Calculated properties

Q: What does hybrid DFT (HSE06) give for ordered Hf0.2Zr0.8 (I4/m)?
A: The average volume per atom is 23.3 Å3/atom.

Q: What does CAM-B3LYP give for zincblende BeTe (-0.75% uniaxial strain along [110])?
A: The average volume per atom is 22.4 Å3/atom.

Task: estimate the DFT (r2SCAN) result for Ca2MnO3 (calcium manganese oxide) (Immm).
Answer: average volume per atom 12.7 Å3/atom

Task: estimate the hybrid DFT (HSE06) result for MgAg4Zn2Ga intermetallic (P4/mmm) (remark: doubtful: it relaxed to a cell whose proportions differ from the given one's by over 8%).
Answer: average volume per atom 16.7 Å3/atom

Task: estimate the DFT (PBEsol) result for Sc2HfO (P63/mmc).
Answer: average volume per atom 16.6 Å3/atom

Q: What does r2SCAN+D4 give for chalcopyrite AgAlSe2 (-2% uniaxial strain along [100])?
A: The average volume per atom is 24.2 Å3/atom.
As measured, unstrained AgAlSe2 (I-42d) has a volume of 23.83 Å³/atom (diffraction).

Task: estimate the PET-OMat-S (machine-learned potential) result for ordered Sn0.25Ge0.75O (R3).
Answer: average volume per atom 16.1 Å3/atom

Q: What does r2SCAN+SOC give for β-MoSi2 (P6222)?
A: The average volume per atom is 13.3 Å3/atom.
When MoSi2 (I4/mmm) is measured, the volume is 13.42 Å³/atom (diffraction).

Q: What does hybrid DFT (HSE06) give for CdAlSiN3 (P21)?
A: The average volume per atom is 11.3 Å3/atom.

Task: estimate the Tersoff (force field) result for ordered Ge0.375Si0.625 (P-4m2).
Answer: average volume per atom 21.0 Å3/atom

Task: estimate the DFT (r2SCAN) result for Cs2AgBiBr6 (Fm-3m) (at 1 GPa).
Answer: average volume per atom 35.2 Å3/atom

Q: What does DFT (r2SCAN) give for ZrPdSi (zirconium palladium silicide) (P-6m2)?
A: The average volume per atom is 16.7 Å3/atom.

Task: estimate the SevenNet-0 (machine-learned potential) result for TaCu3 (Pm-3m).
Answer: average volume per atom 13.1 Å3/atom

Task: estimate the DFT (PBEsol) result for CsLiZnO2 (cesium lithium zinc oxide) (I-4m2).
Answer: average volume per atom 14.8 Å3/atom

Task: estimate the optB88-vdW result for CsClF6 (R-3) (+0.8% biaxial strain in the (0001) plane).
Answer: average volume per atom 16.9 Å3/atom

Q: What does MACE-MPA-0 (machine-learned potential) give for Rh3CuIn4 intermetallic (P4/mmm)?
A: The average volume per atom is 17.0 Å3/atom.